| formula | space group | system | expt. | theory | remark | result |
|---|---|---|---|---|---|---|
| CoAl2O4 | Fd-3m | +3.6% biaxial strain in the (001) plane | - | PET-OMat-S (machine-learned potential) | - | volume per atom 10.0 A^3/atom |
| Cu3Sn | Pmmn, No. 59 | -0.8% biaxial strain in the (001) plane | - | PBE | - | density of states within about 0.2 eV of the Fermi energy 0.282 states/eV per atom; strain energy per atom 0.771 meV atom⁻¹; average of the two in-plane principal stresses (tension taken as positive) -1.031 GPa |
| Ga3P2As | P3m1 | - | - | PET-OMat-S (machine-learned potential) | - | heat of formation -0.38 eV/atom |
| RbO4Cl | F-43m, No. 216 | - | - | PBE+D3(BJ) | - | calculated minimum vertical band gap 5.319 eV |
| GaAl2N3 | P3m1, No. 156 | +0.5% biaxial strain in the (0001) plane | - | PET-MAD-S 1.6 (machine-learned potential) | - | volume per atom 10.8 A^3/atom |
| ordered InTe0.5Se0.5 | R3m, No. 160 | - | - | rev-vdW-DF2 | - | volume per atom 33.7 A^3/atom |
| bismuth oxyselenide | I4/mmm, No. 139 | -4.5% uniaxial strain along [001], other dimensions held | - | PET-OMAD-S (machine-learned potential) | - | lowest q = 0 optical phonon frequency ν_opt (minus sign if imaginary) 69.88 cm⁻¹ |
| Ruddlesden-Popper Sr2HfO4 | - | - | - | LDA | doubtful: it includes the strain energy of another functional's geometry | heat of formation -3.48 eV/atom |
| wurtzite ZnS | P63mc | - | volume = 19.81 Å³/atom (diffraction) | PET-OMAD-S (machine-learned potential) | - | volume per atom 19.2 A^3/atom |
| As2Sb2S3Te3 | - | sheet | - | HSEsol | - | calculated band-gap energy 0.56 eV |
| Pd2GeBi | Cm, No. 8 | at 2.5 GPa | - | PBE | - | density of states within about 0.2 eV of the Fermi energy 0.342 states/eV per atom |
| Pt3PdSi4 | Pm, No. 6 | - | - | PBEsol | - | lattice parameter a 5.576 Å; unit-cell parameter b 3.567 Å; unit cell dimension c 5.958 Å; mass per unit volume 11.27 g/cm3; mean nearest-neighbour (NN) spacing 2.424 Å; β (conventional cell) 90.09 degrees |
| ordered PbS0.25Se0.375Te0.375 | Pmm2, No. 25 | +2% uniaxial strain along [001] | - | r2SCAN+rVV10 | doubtful | hole eff. mass (directional harmonic avg.) 0.289 m_0 |
| In7P4As2Sb | Cm, No. 8 | - | - | PBE | doubtful: it includes the strain energy of another functional's geometry | heat of formation -0.21 eV/atom |
| AlB2-type HfB2 | P6/mmm | - | - | r2SCAN | without LO-TO splitting | highest phonon wavenumber at q = 0 (without LO–TO splitting) 820 cm⁻¹ |
| Ga3PAs2 | P3m1, No. 156 | - | - | GFN1-xTB (tight binding) | - | bulk modulus 61 GPa |
| In2CS | P3m1 | +1% biaxial strain in the (0001) plane | - | HSE06 | - | calculated minimum vertical band gap 0.464 eV |
| brownmillerite Sr2In2O5 | - | +0.8% uniaxial strain along [100] | - | PBE | - | strain energy per atom 0.308 meV atom⁻¹; applied uniaxial stress (σ > 0 for tension) 0.765 GPa |
| TaSnTe4 | - | 2D sheet | - | PBEsol | doubtful | density of states within about 0.2 eV of the Fermi energy 0.293 states/eV per atom |
| ordered Sn0.5Ge0.5Bi2Te4 | C2/m, No. 12 | - | - | rVV10 | - | lattice parameter a 28.15 Å; unit-cell parameter b 4.472 Å; unit cell dimension c 7.761 Å; mass per unit volume 6.993 g/cm3; mean nearest-neighbour (NN) spacing 3.110 Å; β (conventional cell) 95.38 degrees |
| AuPd3Sn4 | C2/m, No. 12 | - | - | PBE | - | calculated band-gap energy 0.00 eV |
| ordered InAl0.5Ga0.5Te3 | P1, No. 1 | - | - | MACE-MPA-0 (machine-learned potential) | - | Hill shear modulus 12.73 GPa; isotropic Young's modulus in the Voigt–Reuss–Hill (VRH) scheme 31.84 GPa; ν_VRH 0.251; polycrystalline longitudinal sound velocity 2.744 km/s; S-wave velocity of the polycrystalline material 1.582 km/s; Debye temperature ΘD from the average sound velocity 158.9 K |
| alpha-quartz-type gallium arsenate | P3121, No. 152 | -1.6% uniaxial strain along [11-20] | unstrained GaAsO4 (P3121): volume = 13.63 Å³/atom (293 K, diffraction) | PBEsol | - | volume per atom 13.7 A^3/atom |
| demicheleite-(I) (BiSI) | Pnma | -4.5% uniaxial strain along [100] | unstrained BiSI (Pnma): smallest direct gap = 1.63 eV (room-temperature photoluminescence peak) | HSE06@PBE | - | calculated minimum vertical band gap 2.482 eV |